Calculated properties

Calculations on a (100) slab of tetragonal Hf3NbCN2 (I4mm, no. 107) (d_slab = 4.5 Å) with DFT-r2SCAN yield a surface energy γ of 1.70 J m-2. With WC, we obtain for a substitutional cadmium impurity at the copper site in rhombohedral copper(I) nitrate (R-3c, no. 167) (1/8 substitution) (remark: doubtful: it includes the strain energy of another functional's geometry) a substitution energy E_sub of -0.51 eV. With GW (G0W0@r2SCAN), we obtain for Na3LiB4C4 (P-6m2) a theoretical band gap E_g of 0.66 eV. With DFT (LDA), we obtain for a substitutional ruthenium impurity at the indium site in L12 Ni3In (doped with 25% ruthenium) an electronic density of states near the Fermi level (within about 0.4 eV) of 1.216 states/eV per atom, a spin polarisation of the electronic states near the Fermi level of -6.55 %, a total spin moment per cell of 2.102 μ_B and a maximum site-projected spin moment of 0.554 μ_B. With DFT-PBEsol, we obtain for monoclinic Cu5Co3Ni6 (Cm, no. 8) a mean interatomic distance between cobalt and its 12 nearest neighbouring atoms of 2.463 Å. Calculations on K2NbBr2I4 (C2/m) with PET-OMAD-S (machine-learned potential) yield a ΔH_f of -1.16 eV per atom. Experimentally, CrSbS3 (Pnma) has a band gap of 0.9 eV (resistivity against temperature). With HSE12, we obtain for CrSbS3 (Pnma) a theoretical band gap E_g of 2.04 eV. Calculations on a (100) slab of tetragonal Ti2Nb5Mo (I4/mmm, no. 139) (d_slab = 6.8 Å) with DFT-r2SCAN yield a work function of 4.65 eV. With r2SCAN+rVV10, we obtain for a substitutional iron impurity at the vanadium site in tetragonal vanadyl molybdate (P4/n, no. 85) (1/4 substitution) (remark: doubtful) a c lattice constant of 4.133 Å and a volumetric strain based on volume per atom of 0.645 %. Calculations on neutral antisite aluminum on the phosphorus sublattice (next to 1 Al and 3 In) in monoclinic In4AlP2As3 (Cm, no. 8) (30-atom simulation cell, with respect to the elemental phases) with r2SCAN+rVV10 (remark: doubtful: it includes the strain energy of another functional's geometry) yield an E_form of 3.20 eV. With DFT (LDA), we obtain for HfTaSi (P4/nmm) an electronic density of states near the Fermi level (within about 0.2 eV) of 0.411 states/eV per atom. Calculations on a neutral Mo interstitial in Ta2VMoC2 (P3m1) (24-atom cell, from the pure elements) with DFT-PBEsol yield an E_form of 5.62 eV. Calculations on a substitutional tungsten impurity at the titanium site in orthorhombic TiNb6Ga (Amm2, no. 38) (1/4 substitution) with DFT-r2SCAN yield an electronic density of states near the Fermi level (within about 0.4 eV) of 0.971 states/eV per atom. Calculations on orthorhombic Ni5Sn (Cmmm, no. 65) with DFT-PBEsol yield a ΔH_f of -0.11 eV per atom. With DFT-HSE06, we obtain for tetragonal CsKTl2Se4 (I422, no. 97) a volumetric mass density of 5.646 g/cm^3, a mean NN distance of 2.918 Å, a cell parameter a of 8.533 Å, a c lattice constant of 7.244 Å, a mean interatomic distance between potassium and its 10 nearest neighbouring atoms of 3.659 Å and a mean interatomic distance between cesium and its 10 nearest neighbouring atoms of 3.659 Å. Calculations on a (001) slab of tetragonal MgIn8 (I4/mmm, no. 139) (d_slab = 4.9 Å) with DFT-HSE06 yield a theoretical band gap E_g of 0.00 eV.